DFT results

formula; symmetry; case; theory; result; lab value
gallium mononitride (GaN); -; two-dimensional crystal; rSCAN; EA 3.1 eV; -
ordered Mg0.5Zn0.5O; P4/mmm, no. 123; under biaxial strain of +2% in the (001) plane; GW (G0W0 from PBE); theoretical band gap 2.6 eV; Mg0.5Zn0.5O (alloy, P63mc): band gap 4.5 eV (film)
ordered PtGe0.5Si0.5; P4/mmm, no. 123; -; r2SCAN; V/N 15 Å3/atom; -
AuCuFe2As2; P-4m2, no. 115; -; LDA; "near-Fermi-level density of states (DOS, window half-width ≈ 0.2 eV) 0.946 states/eV per atom; spin polarisation in the vicinity of the Fermi level -53.74 %; maximum site-projected spin moment 2.071 μ_B"; -